crystal	symmetry	case	theory	remark	result	expt.
WSSe	P3m1	P3m1 order with 33% unlike pairs	LDA	-	calculated band gap E$_g$ 0.7 eV	WSSe (R3m): optical gap 1.77 eV (film, 1 layer, 295 K, micro-photoluminescence peak)
Hf1 Rh1	#51	-	SOGGA	-	density of states within about 0.4 eV of the Fermi energy 0.819 states/eV per atom	-
Au5 Bi1 Sn4	#156	-	PET-OMAD-S (machine-learned potential)	-	c$_{11}$ 75.14 GPa; c$_{12}$ 75.72 GPa; c$_{13}$ 64.74 GPa; c$_{33}$ 85.33 GPa; c$_{44}$ 6.72 GPa	-
Ba1 Co4 P8 Sr1	#123	(001)-plane biaxial strain: +3%, cell clamped out of plane	optB86b-vdW	doubtful	E$_{strain}$ 22.33 meV atom⁻¹	-
Sc6HfZrO2	Cm	-	MS0	-	density of states within about 0.2 eV of the Fermi energy 1.017 states/eV per atom	-
BiMnO$_3$ (bismuth manganite)	#160	-	optB88-vdW	-	density of states within about 0.2 eV of the Fermi energy 0.129 states/eV per atom; degree of spin polarisation around E$_F$ 98.06 %; max. atomic spin moment m$_s$ 3.595 μ_B	BiMnO3 (monoclinic perovskite, C2): ordered moment 3.2 μB (for Mn, 20 K, neutron powder diffraction)
Al2 Cl2 S1 Se1	#6	-	rev-vdW-DF2	-	bulk modulus K 26 GPa	-
Be2 S4 Se1 Zn3	#119	-	r²SCAN	-	density 3.884 g/cm^3; mean NN distance 2.247 Å; cell length a 3.692 Å; c-axis length 26.43 Å; mean Be-site bond distance (CN = 4) 2.205 Å	-
A15 trivanadium silicide	-	under uniaxial strain of +1% in the [110] direction	WC	-	density of states within about 0.2 eV of the Fermi energy 1.517 states/eV per atom	-
Cd1 Hg4 S2 Se3	#44	-	Stillinger-Weber (force field)	-	VRH shear modulus G 23.13 GPa; modulus of elasticity (Hill average) 61.25 GPa; Poisson's ratio from the Hill-averaged bulk and shear moduli 0.324; longitudinal wave speed c$_L$ in a polycrystal 3.435 km s⁻¹; transverse elastic wave velocity in the polycrystal 1.752 km s⁻¹; elastic Debye temperature θ$_D$ 195.3 K	-
CTe$_2$ (carbon ditelluride)	#136	-	optB88-vdW	-	heat of formation 1.1 eV per atom	-
Lu1 Ni7 O12	#204	-	GGA-PBEsol	-	density of states within about 0.4 eV of the Fermi energy 0.715 states/eV per atom; degree of spin polarisation around E$_F$ -12.34 %; max. atomic spin moment m$_s$ 0.249 μ_B	-
Co1 Fe4 Ni3	#42	-	GGA-PBEsol	not the ground state	magnetic moment 0.0 Bohr magnetons per atom	-
CSe$_2$ (carbon diselenide)	#64	at a pressure of 4 GPa	GW (G0W0@HSE06)	-	calculated minimum vertical band gap 2.676 eV	-
wurtzite MgS	P63mc	-	LDA	-	calculated band gap E$_g$ 3.4 eV	-
Au5 Mn2	#12	moments aligned ferromagnetically	SCAN+rVV10	-	calculated band gap E$_g$ 0.0 eV	-
Br6 Sb1 Tl3	#225	-	PET-OMat-S (machine-learned potential)	-	lowest Γ-point phonon frequency excluding acoustic modes (imaginary reported as negative) -43.05 1/cm	-
CuAgSc2S3Te	Cm	-	HSE	-	calculated minimum vertical band gap 2.027 eV; hole effective mass m$_h$* harmonically averaged over directions 0.808 m0	-
Ga2 Ni2 Sc1 Sr1	#164	at the lattice parameters of SrScPt$_2$Ga$_2$	GGA-PBEsol	doubtful: a control may not isolate what it is meant to, or may not be quite as described	c$_{33}$ 72.10 GPa; c$_{44}$ 20.70 GPa	-
Tl2S5	C2/m	on the lattice of Tl2Se5	HSE	-	calculated band gap E$_g$ 1.1 eV	unstrained Tl2S5 (phase not stated): band gap 1.5 eV
As$_2$Se$_3$ (arsenic triselenide)	#12	under uniaxial strain of +1% in the [010] direction	vdW-DF2	-	calculated minimum vertical band gap 0.641 eV	unstrained As2Se3 (phase not stated): smallest direct gap 2.0 eV (single crystal, 300 K, optical absorption)
Co7 Ge3 Si1	#187	-	r²SCAN	doubtful	V/N 12 A^3/atom	-
Cd2 Mg3 Te6 Zn1	#115	under uniaxial strain of +0.5% in the [001] direction	HSE	-	cell length a 4.541 Å; c-axis length 19.45 Å; density 4.672 g/cm^3; mean NN distance 2.775 Å; shortest bond length from Zn to its first coordination sphere 2.703 Å; maximum first-shell bond length around zinc 2.703 Å	-
C$_{28}$H$_{24}$N$_2$O$_4$S$_4$	#2	at a pressure of 2 GPa	r²SCAN+D3(BJ)	-	calculated band gap E$_g$ 1.0 eV	-
Al4 In1 P4 Sb1	#160	(0001)-plane biaxial strain: +3%, cell clamped out of plane	SCAN	-	hole effective mass m$_h$* harmonically averaged over directions 0.279 m0	-
AgInGa5	P4/mmm	-	HSE	-	bulk modulus K 48 GPa	-
MgAg2F8	I422	on the lattice of MgCu2F8	HSE	doubtful: two programs disagree under PBEsol	calculated band gap E$_g$ 3.2 eV	-
Fe5 Sn1	#123	-	r²SCAN	-	heat of formation 0.1 eV per atom	-
ScP	P63/mmc	started as wurtzite	HSE	-	density of states within about 0.2 eV of the Fermi energy 0.030 states/eV per atom	-
In1 Mg2 Y3	#164	-	HSE	doubtful: it includes the strain energy of another functional's geometry	heat of formation -0.3 eV per atom	-
Y3PSb2	P-3m1	+0.75% biaxial strain in the (0001) plane	MGGAC	-	density of states within about 0.2 eV of the Fermi energy 0.096 states/eV per atom	-
Ta7NbC4	Pm	-	r²SCAN	-	heat of formation -0.7 eV per atom	-